At the PET-OMat-S+D3(BJ) (machine-learned potential) level, BaVF6 (R-3) (remark: doubtful: the cell is unstable against strain in DFT) shows a polycrystalline shear modulus in the Voigt-Reuss-Hill approximation of 20.75 GPa, a VRH-averaged elastic modulus E of 53.74 GPa, an elastic stiffness constant C11 of 74.66 GPa, an elastic stiffness constant C12 of 29.85 GPa, an elastic stiffness constant C13 of 20.08 GPa and an elastic stiffness constant C33 of 106.1 GPa.
According to r²SCAN, neutral interstitial H (Hᵢ) in HfNbTi₃C₅ (R3m) (40 atoms per supercell) has an average DOS within approximately ±0.4 eV of the Fermi level of 0.216 states/eV per atom.
According to r²SCAN, a neutral vacancy on the Zr sublattice (V_Zr) (site 2 of 2) in Zr₆C₃O₂ (C2/m) (33-atom host supercell, chemical potentials taken from the elemental phases) has a defect formation enthalpy ΔH_f of 3.9 eV.
At the optPBE-vdW level, Ni-site Fe (Fe_Ni) in Sr₂NiCuSb₂ (P6̄m2) (1/4 substitution) (remark: doubtful: it includes the strain energy of another functional's geometry) shows an energy of substitution of 1.0 eV.
According to HSE06, Sn-site Pb (Pb_Sn) in PdAgSn₄ (P4/mmm) (1/16 substitution) (remark: doubtful) has an average DOS within approximately ±0.4 eV of the Fermi level of 0.413 states/eV per atom.
At the r²SCAN level, a (001) slab of Y₂GeSb (Cmcm) (t_film = 4.1 Å) shows a specific surface energy of 1.0 J/m2.
According to optB88-vdW, a slab cut parallel to the (001) plane of ZrAuAl₂ (film thickness ~13 Å, plane indexed on the ordered lattice) has a work function Φ of 4.1 eV.
At the r²SCAN level, the (110) surface of TiPdNiAl (F-43m) (8.5 Å film) shows a specific surface energy of 1.7 J/m2.
At the HSE06 level, a (112̄0) slab of RbMgRhCl₆ (P312) (t_film = 12.5 Å) shows a computed direct band gap of 2.615 eV.
At the PET-MAD-S 1.6 (machine-learned potential) level, Hg substituting for In in Y2IrIn (P4/mmm) (1 in 8) shows an energy of substitution of 0.1 eV.
According to GW (G0W0@r2SCAN), Zn substituting for Hg in HgO (P3221) (1 in 12) has a computed largest energy gap near the Fermi level of 2.453 eV and a computed gap between the highest occupied and lowest unoccupied levels of 2.453 eV. Experimentally, undoped HgO (Pnma) has a band gap of 2.2 eV (at an unstated temperature).
According to PBEsol, CoPt₂Cu₄ (P1) has a formation enthalpy of 0.0 eV atom⁻¹.
According to HSE03+SOC, a (001) slab of Nb₄Ru (C2/m) (t_film = 8.5 Å) (remark: doubtful: it includes the strain energy of another functional's geometry) has a specific surface energy of 2.6 J/m2.
According to PBEsol+D3, O-site F (F_O) (next to 1 Mg, 2 Sn and 1 Zn) in MgZn₃Sn₂O₈ (C2/m) (1/16 substitution) has a computed largest energy gap near the Fermi level of 1.026 eV and a computed gap between the highest occupied and lowest unoccupied levels of 0.000 eV.
At the HISS level, the (110) surface of PtAgCu2 (P4/mmm) (3.9 Å film) (remark: doubtful) shows an average DOS within approximately ±0.2 eV of the Fermi level of 0.271 states/eV per atom.
According to r²SCAN, HfPd₉Zn₂ (P4/mmm) has an a-axis lattice constant of 3.930 Å and a c lattice constant of 11.64 Å.
At the LDA level, a neutral Ca vacancy in Ca4InSb (P4/mmm) (24-atom cell) shows an average DOS within approximately ±0.4 eV of the Fermi level of 0.552 states/eV per atom.
According to PBEsol, the (001) surface of orthorhombic CsMnO4 (Pnma) (7.9 Å film) has an E_vac − E_VBM of 7.3 eV.
At the LDA level, Se-site Sb (Sb_Se) (site 2 of 3) in ZrMoSe₃Te (P3m1) (1/12 substitution) shows an average DOS within approximately ±0.4 eV of the Fermi level of 0.558 states/eV per atom.
According to r²SCAN, Sr-site Y (Y_Sr) in SrRh₂As₂ (P2₁/c) (1/8 substitution) has an a-axis lattice constant of 4.224 Å, a b-axis lattice constant of 11.19 Å, a c lattice constant of 8.435 Å, an average distance from the impurity site to the 17 nearest atoms of 3.427 Å and a relative change in mean atomic volume of -1.825 %.
At the BLYP level, a (110) slab of RhCo (I4₁/amd) (t_film = 10.2 Å) shows a work function Φ of 4.0 eV.
At the r²SCAN level, a slab cut parallel to the (0001) plane of Sc₄Ir₂Si (~15 Å thick, indexed on the ordered crystal's axes, outermost Sc replaced by Y) shows an average DOS within approximately ±0.2 eV of the Fermi level of 0.473 states/eV per atom.
According to r²SCAN, a neutral vacancy on the C sublattice (V_C) (site 2 of 2) in CaCO₃-IIIb (40-atom host supercell, chemical potentials taken from the elemental phases) (remark: doubtful) has a defect formation enthalpy ΔH_f of 6.8 eV.
According to r²SCAN, TaNiSi (P6̄2m) has an average DOS within approximately ±0.4 eV of the Fermi level of 0.636 states/eV per atom.